NbWMo (space group #107) | RPBE | density of states within about 0.2 eV of the Fermi energy 0.431 states/eV per atom | average Fermi velocity 7.662 10⁵ m/s
rock-salt NaCl (space group Fm-3m), at 6 GPa | SCAN | volume per atom 19 A^3/atom [experiment: NaCl (Fm-3m) at ambient pressure: volume = 22.43 Å³/atom (diffraction)]
MgGeN2 (space group P3m1), -0.75% biaxial strain in the (0001) plane | HSE06@PBE | computed smallest valence-to-conduction band gap at the same k-point 1.548 eV [experiment: MgGeN2 (Pna21): band gap = 4.28 eV (film, optical transmittance)]
RbLuSe₂ (space group #166) | DFT (PBEsol) | lowest Γ-point phonon frequency excluding acoustic modes (imaginary reported as negative) 67.65 1/cm | mean phonon thermal conductivity κ_ph at a temperature of 300 K 2.918 W/(m·K) | κ_L perpendicular to c at room temperature 3.387 W/(m·K) | lattice thermal conductivity parallel to c (300 K) 1.980 W/(m·K) | directionally averaged lattice thermal conductivity at room temperature without isotope scattering 2.950 W/(m·K)
LiPd₂Sn (space group #225) | PET-OMAD-S (machine-learned potential) | Hill shear modulus 17.28 GPa | polycrystalline Young's modulus (Hill) 49.38 GPa | elastic constant C11 116.2 GPa | elastic constant C12 115.9 GPa | elastic constant C44 56.78 GPa | Poisson's ratio from the Hill-averaged bulk and shear moduli 0.429
GaBP2 (space group P-4m2), -0.5% biaxial strain in the (001) plane | DFT (PBEsol) | a-axis lattice constant 3.453 Å | lattice parameter c 5.148 Å | calculated density 3.854 g/cc | mean nearest-neighbour distance 2.097 Å | distance from phosphorus to the closest atom in its first coordination shell 2.033 Å | first-shell P bond distance (max.) 2.287 Å
Mg₄Ag₃AuSb₄ (space group #215) | DFT (PBEsol) | calculated density 6.788 g/cc | mean nearest-neighbour distance 2.775 Å | a-axis lattice constant 6.466 Å | average bond length from Ag to its 8 closest atoms 2.803 Å | average bond length from Au to its 8 closest atoms 2.790 Å
TiSi2-type RuAl₂ | DFT (PBEsol) | volume per atom 14 A^3/atom
B₂NP (space group #115), +1% strain along the [001] axis, no transverse cell relaxation | HSE06@PBE | computed band gap 1.4 eV
BN (space group #216), -0.5% biaxial strain parallel to (111) | DFT (PBEsol) | electron effective mass m* 0.38 m0
MoTaC₂ (space group #160) | DFT (PBEsol) | volume per atom 13 A^3/atom
ordered Mg₀.₇₅Zn₀.₂₅O (space group #123), -1.6% biaxial strain parallel to (001) | PET-MAD-S 1.6 (machine-learned potential) | volume per atom 9 A^3/atom
rock-salt RbI (space group #225), pressure: 2 GPa | DFT (PBEsol) | m_h* (harmonic average over directions) 0.860 m0 | Hill shear modulus 6.38 GPa | polycrystalline Young's modulus (Hill) 17.36 GPa | elastic constant C11 52.28 GPa | elastic constant C12 4.77 GPa [experiment: RbI (Fm-3m) at ambient pressure: shear modulus = 5 GPa, Young's modulus = 13 GPa (polycrystal, 298 K), C11 = 25.8 GPa (295 K); RbI (cubic, Fm-3m) at ambient pressure: C12 = 3.68 GPa (single crystal, 260 K)]
ordered In₀.₅Al₀.₅N (space group #166), sheared by +3.38% between the [11̄00] and [0001] axes | PW91 | elastic strain energy 4.267 meV per atom | τ_shear 3.774 GPa
MoTaW₂ (space group #123) | r2SCAN meta-GGA | Debye temperature (elastic) 361.2 K
W2TaC3 (space group P-6m2) | DFT (PBEsol) | K_0 371 GPa
Be2C (space group Fm-3m), +3% biaxial strain in the (001) plane | PET-OMat-S (machine-learned potential) | volume per atom 7 A^3/atom [experiment: unstrained Be2C (Fm-3m): volume = 6.77 Å³/atom (diffraction)]
w-AlN, -1.5% biaxial strain parallel to (0001) | MEAM (force field) | volume per atom 10 A^3/atom [experiment: unstrained AlN (P63mc): volume = 10.43 Å³/atom (diffraction)]
B2 TaMo | DFT-LDA | density of states within about 0.4 eV of the Fermi energy 0.645 states/eV per atom | mixing energy relative to Mo and Ta in the Im3̄m structure -194.3 meV per atom
hexagonal LaCl3 (space group P63/m), -3% biaxial strain in the (0001) plane | PET-OMat-S (machine-learned potential) | elastic strain energy 6.762 meV per atom | average in-plane normal stress (+ tensile, − compressive) -1.337 GPa
sphalerite ZnTe, +0.5% biaxial strain parallel to (111) | RPBE | elastic strain energy 0.400 meV per atom | average in-plane normal stress (+ tensile, − compressive) 0.407 GPa
SrCdGe (space group #187) | PET-OMat-S (machine-learned potential) | volume per atom 28 A^3/atom
rhombohedral BaTiO₃ | DFT (PBEsol) (remark: without LO-TO splitting) | ω_max(Γ) 512 1/cm [experiment: highest zone-centre phonon = 522 cm⁻¹ (single crystal, Raman scattering)]
ZrTi2C3 (space group P-3m1) | r2SCAN meta-GGA | E_f -1.0 eV atom⁻¹
Ti2MoRu (space group P4/mmm) | DFT (PBEsol) | intrinsic resistivity at 300 K 10 uOhm cm
Au2PdSn (space group P-6m2) | DFT (PBEsol) | lowest Γ-point phonon frequency excluding acoustic modes (imaginary reported as negative) 87.59 1/cm
α-GeTe (space group R3m) | PBEsol0 | computed band gap 1.3 eV [experiment: optical gap = 0.8 eV (crystalline, approximate absorption edge, probably Burstein-shifted above the true gap)]
Cu3OI (space group Pm-3m) | DFT (PBEsol) | lowest Γ-point phonon frequency excluding acoustic modes (imaginary reported as negative) -109.4 1/cm
ordered RuGe₀.₂₅Si₀.₇₅ (space group #146) | DFT-LDA | computed smallest valence-to-conduction band gap at the same k-point 0.281 eV
AlB2N3 (space group I-4m2), +1.6% biaxial strain in the (001) plane | DFT (PBEsol) | a-axis lattice constant 2.750 Å | lattice parameter c 11.81 Å | calculated density 3.369 g/cc | mean nearest-neighbour distance 1.659 Å | distance from boron to the closest atom in its first coordination shell 1.622 Å | first-shell B bond distance (max.) 1.631 Å
TiSi₃C₄ (space group #115), -2% biaxial strain parallel to (001) | r2SCAN meta-GGA (remark: doubtful) | electron effective mass m* 0.78 m0
Ta₂RuN₃ (space group #189) | DFT (PBEsol) | lowest Γ-point phonon frequency excluding acoustic modes (imaginary reported as negative) 68.00 1/cm